Compound, Symmetry, Case, lab value, Functional, Result
monoclinic titanium tantalum carbide (Ti4Ta2C5), C2/m, (10-1)-oriented surface, -, r2SCAN meta-GGA, vacuum work function 3.8 eV
Hg2CdSe2S, Cmc21, -, -, DD-RSH-CAM, theoretical fundamental gap at the DD-RSH-CAM level 0.89 eV
tetragonal La6Ge3N2, I4/mmm, -, -, r2SCAN meta-GGA, (001) surface energy (lowest-energy termination) 0.539 J/m2; (001) work function for the energetically most favorable termination 2.51 eV
tetragonal strontium cadmium oxide (Sr3CdO), P4/mmm, -, -, r²SCAN+rVV10, magnetic moment 0.0 μB/atom
trigonal BiGeSe3, P-31m, -, -, HSE06+D3, theoretical lowest direct bandgap 0.71 eV; theoretical band gap with SOC 0.22 eV; crystallographic density Dx 6.54 g/cm^3; decomposition energy (negative if stable) -6 meV/atom
triclinic titanium vanadium oxide (TiV2O4), P-1, -, -, r²SCAN+U+rVV10, mean atomic volume 11 A^3/atom
triclinic NiAsO3, P1, -, -, r²SCAN+U, largest local moment 1.71 Bohr magnetons; magnetization 0.00 T; energetic preference for ferromagnetism over the lowest-lying alternative ordering -8 meV per magnetic atom
Ca3WO6, R-3, -, Ca3WO6 (P21/c): volume 12.91 Å³/atom (diffraction), r²SCAN+rVV10, mean atomic volume 14 A^3/atom